{"compound": "AgLi5Cl6", "space_group": "C2/m", "system": "biaxial ε∥ = -1%, (010) plane", "method": "PET-OMAD-S+D3(BJ) (machine-learned potential)", "strain energy [meV per atom]": 0.861, "direction-averaged in-plane stress σip (positive for tension) [GPa]": -0.846}
{"compound": "SnCdO2", "space_group": "P4/nmm", "method": "DFT-r2SCAN", "remark": "doubtful: it includes the strain energy of another functional's geometry", "formation energy per atom [eV per atom]": -1.12}
{"compound": "CuRuTi2", "space_group": "P21/m", "method": "DFT-r2SCAN", "formation energy per atom [eV per atom]": -0.23}
{"compound": "Li4GeSiP4", "space_group": "Amm2", "system": "on the lattice of Li4PbSiP4", "method": "DFT-PBEsol", "mean nearest-neighbor separation [angstrom]": 2.417, "mean distance between the germanium site and the 7 closest atoms [angstrom]": 2.851}
{"compound": "TlGeI3", "space_group": "R3m", "system": "[0001] axis strained by +1.6%, remaining dimensions unchanged", "method": "HSE06@PBE", "computed direct band gap [eV]": 1.412}
{"compound": "Al3ScO6", "space_group": "Cm", "method": "DFT-PBE", "length of lattice vector a [angstrom]": 10.93, "lattice parameter b [angstrom]": 2.960, "cell length c [angstrom]": 6.385, "density [g/cm^3]": 3.711, "mean nearest-neighbor separation [angstrom]": 1.878, "β (conventional cell) [deg]": 105.9}
{"compound": "rock-salt lanthanum monoantimonide", "space_group": "Fm-3m", "method": "DFT-PBEsol", "remark": "without LO-TO splitting", "highest-frequency Γ mode without LO–TO splitting [1/cm]": 126}
{"compound": "MgCd2ZnO4", "space_group": "P3m1", "system": "-2.4% biaxial strain in the (10-10) plane", "method": "SevenNet-l3i5 (machine-learned potential)", "V/N [Å^3/atom]": 14.4}
{"compound": "SnTiSrBaO6", "space_group": "F-43m", "system": "biaxial ε∥ = -3%, (001) plane", "method": "PET-MAD-S 1.6 (machine-learned potential)", "strain energy [meV per atom]": 28.00, "direction-averaged in-plane stress σip (positive for tension) [GPa]": -12.18}
{"compound": "Ge5Si11", "space_group": "Pm", "system": "biaxial ε∥ = +1%, (001) plane", "method": "DFT-PBEsol", "computed direct band gap [eV]": 0.422}
{"compound": "NbTaC2", "space_group": "R-3m", "system": "pressurized to 5 GPa", "method": "DFT (LDA)", "density of states within about 0.2 eV of the Fermi energy [states/eV per atom]": 0.326, "mean Fermi speed [10⁵ m/s]": 7.738, "ΔH relative to P-6m2 [meV per atom]": -280.4}
{"compound": "Ti3SrBa2O9", "space_group": "Cmmm", "system": "under uniaxial strain of -1.6% in the [100] direction", "method": "SevenNet-l3i5 (machine-learned potential)", "V/N [Å^3/atom]": 12.7}
{"compound": "W2Zr", "space_group": "Fd-3m", "method": "DFT-PBEsol", "length of lattice vector a [angstrom]": 7.583, "density [g/cm^3]": 13.98, "mean nearest-neighbor separation [angstrom]": 2.835, "lab value": "a = 7.63 Å (C15), density = 14.31 g/cm³ (Cu2Mg type)"}
{"compound": "CuSn2GeO4", "space_group": "Cm", "method": "rev-vdW-DF2", "formation energy per atom [eV per atom]": -1.03}
{"compound": "ZrHfS4", "space_group": "P-3m1", "method": "PBE+D3(BJ)", "remark": "without LO-TO splitting", "highest-frequency Γ mode without LO–TO splitting [1/cm]": 346}
{"compound": "B31 nickel monosilicide", "system": "biaxial ε∥ = +2.4%, (001) plane", "method": "DFT-PBE", "length of lattice vector a [angstrom]": 5.314, "lattice parameter b [angstrom]": 3.431, "cell length c [angstrom]": 5.485, "density [g/cm^3]": 5.764, "mean nearest-neighbor separation [angstrom]": 2.306, "smallest first-neighbour distance of nickel [angstrom]": 2.306, "lab value": "NiSi (orthorhombic Pnma): a = 5.178, b = 3.331 Å (Pnma setting, powder XRD, on the paper's own axes); unstrained NiSi (B31 (MnP type), Pnma): density = 5.86 g/cm³"}